1. ordered In0.75Al0.25P0.75Sb0.125As0.125 (Cm): PET-MAD-S 1.6 (machine-learned potential) formation enthalpy -0.40 eV/atom
2. Hf1 S4 V1 (P2/c), nanosheet, 1 layer: r2SCAN+rVV10 work function 6.11 eV
3. Ag1 Al1 Cl6 Cs2 (Fm-3m), neutral silver-on-aluminum antisite, 40-atom cell, from the pure elements: PBE+D3(BJ) (remark: doubtful: it includes the strain energy of another functional's geometry) formation energy E_f 4.49 eV
4. ordered Sr0.5Ca0.5Mg2 (P6_3mc): GGA-PBE (remark: doubtful: it includes the strain energy of another functional's geometry) formation enthalpy -0.13 eV/atom
5. Co1 Ge1 Ru1 Zn1 (F-43m), (110) surface, 4.1 Å film: GGA-PBE average DOS within approximately ±0.2 eV of the Fermi level 1.730 states/eV per atom
6. ordered InP0.8As0.2 (Cm), neutral vacancy on the phosphorus sublattice (site 2 of 4), 30-atom cell: r²SCAN (remark: doubtful) total magnetization of the cell 0.331 μ_B, largest atomic spin magnetic moment 0.043 μ_B
7. Sc5GaN6 (P-3m1), Hf substituting for Sc (site 3 of 3), 1 in 20: PET-OMat-S (machine-learned potential) energy of substitution -0.51 eV
8. beta-HgS (F-43m), (110) surface, 6.2 Å film: GGA-PBEsol surface formation energy 0.27 J/m²
9. marcasite-type RuSb2 (Pnnm), ruthenium-site cobalt, 1 in 8: PET-OMat-S+D3(BJ) (machine-learned potential) energy of substitution 0.31 eV
10. ordered InSe0.5S0.5 (R3m): PBE+D3(BJ) formation enthalpy -0.53 eV/atom
11. C3 Ta2 V1 (Immm), (100) surface, 9.2 Å film: GGA-PBE average DOS within approximately ±0.2 eV of the Fermi level 0.475 states/eV per atom
12. N3 Nb2 Ti1 (P2_1/m), titanium-site bismuth, 1 in 4: MACE-MPA-0 (machine-learned potential) energy of substitution 7.63 eV
13. Zn2SeTe (P3m1), I substituting for Se (site 2 of 3), 1 in 9: GGA-PBE cell length a 4.262 angstrom, lattice parameter c 20.89 angstrom, avg. dopant–NN distance (4 neighbors) 2.929 angstrom, relative variation of the volume per atom 3.137 %
14. ordered YCI0.5Br0.5, bromine-site selenium in a sheet, 1 in 4: DFT-LDA energy of substitution 1.42 eV
15. Al12 W1 (Im-3), neutral hydrogen interstitial, 26-atom cell: GGA-PBEsol average DOS within approximately ±0.4 eV of the Fermi level 0.287 states/eV per atom
16. Ba1 S1 Se1 (Cc): GLLB-SC calculated lowest direct band-gap energy E_dir 2.116 eV
17. pyrite-type PtSb2 (Pa-3): r²SCAN average DOS within approximately ±0.4 eV of the Fermi level 0.135 states/eV per atom
18. Cu1 Fe1 (P4/mmm): PET-OMat-S (machine-learned potential) (remark: doubtful: the cell and its end members may not have kept one structure) alloy formation energy referenced to the Fm-3m phases of iron and copper 94.07 meV atom⁻¹
19. orthorhombic NiGe, (001) surface, 8.8 Å film: DFT-LDA (remark: doubtful: it includes the strain energy of another functional's geometry) surface formation energy 1.87 J/m²
20. Mo1 S1 Se1 (P-3m1): PBE+D3(BJ) cell length a 3.212 angstrom, lattice parameter c 12.41 angstrom, ρ_calc 6.200 g/cm^3, mean nearest-neighbour (NN) spacing 2.444 angstrom, average interlayer spacing 6.205 angstrom
21. CSi5 (P-6m2), neutral C vacancy, 36-atom cell: LAK (remark: doubtful: a label or description may not fit the structure that was computed) average DOS within approximately ±0.4 eV of the Fermi level 0.193 states/eV per atom
22. galena (PbS) (Fm-3m), lead-site indium, 12.5% In: GGA-PBE (remark: doubtful) total magnetization of the cell 0.481 μ_B, largest atomic spin magnetic moment 0.118 μ_B
23. InGa2As2Bi (P3m1), Te substituting for Bi, 1 in 4: DFT-LDA (remark: doubtful: it includes the strain energy of another functional's geometry) energy of substitution -0.52 eV
24. Br1 In1 (Cmcm), nanosheet, 1 layer: HSE06@PBE calculated lowest direct band-gap energy E_dir 3.227 eV [measured: bulk Br1 In1 (Cmcm): smallest direct gap = 2.33 eV (2 K, polarised reflection)]